PET-MAD-S 1.6 (machine-learned potential) predicts that strontium lanthanum gallate (I4mm, no. 107) (biaxially strained by -1% in the (100) plane) has a strain-induced change in total energy of 2.336 meV atom⁻¹ and an average in-plane normal stress (+ tensile, − compressive) of -2.872 GPa.
DFT-PBEsol gives LaLuTa2O8 (C2) (-3.6% biaxial strain in the (100) plane) a calculated bandgap of 3.8 eV.
WC predicts that CdGeO3 (R-3c) (+1% biaxial strain in the (0001) plane) has a direction-averaged hole mass m<sub>h</sub> (harmonic mean) of 1.998 m₀.
WC predicts that C<sub>2</sub>Cu<sub>3</sub>Ru<sub>3</sub>Sc<sub>2</sub> (P4mm, no. 99) has a density of states within about 0.2 eV of the Fermi energy of 0.427 states/eV per atom.
MACE-MPA-0+D3(BJ) (machine-learned potential) gives 4H-ZnS (P63mc) (+0.8% biaxial strain in the (0001) plane) an average volume per atom of 20 Å^3/atom. Experimentally, unstrained ZnS (4-layer polytype, P63mc) has a volume of 19.81 Å³/atom (diffraction).
DFT-PBE predicts that zircon-type scandium(III) phosphate (-1.5% strain applied along the [110] axis) has a direction-averaged hole mass m<sub>h</sub> (harmonic mean) of 2.436 m₀.
PBE+U gives CoMn<sub>2</sub>O<sub>9</sub>Sn<sub>3</sub> (C2/c, no. 15) an average volume per atom of 13 Å^3/atom.
DFT (LDA) predicts that CoMnNi (P3m1, no. 156) has a density of states within about 0.2 eV of the Fermi energy of 1.807 states/eV per atom, a Fermi velocity averaged over the Fermi surface of 1.834 10⁵ m/s, a spin polarisation of the electronic states near the Fermi level of 20.58 % and a maximum local spin moment of 1.990 Bohr magnetons.
DFT-PBEsol predicts that GeNiRu (P6<sub>3</sub>/mmc, no. 194) has a density of states within about 0.2 eV of the Fermi energy of 0.832 states/eV per atom.
rVV10 gives FeP<sub>2</sub>S<sub>6</sub>V (C2, no. 5) (biaxially strained by +2% in the (001) plane) a lattice parameter along the a axis of 5.964 angstrom, a unit-cell parameter b of 10.68 angstrom, a length of lattice vector c of 6.591 angstrom, a volumetric mass density of 2.989 g/cc, an average distance from each atom to its closest neighbor of 2.156 angstrom and a minimum first-shell coordination distance d<sub>min</sub> of S of 2.059 angstrom.
DFT (LDA) gives BiKO<sub>6</sub>Zr<sub>2</sub> (P4/mmm, no. 123) an effective mass of electrons of 0.42 m₀.
DFT-PBE predicts that CMnNi<sub>2</sub>W<sub>3</sub> (Fd-3m, no. 227) has an average volume per atom of 12 Å^3/atom.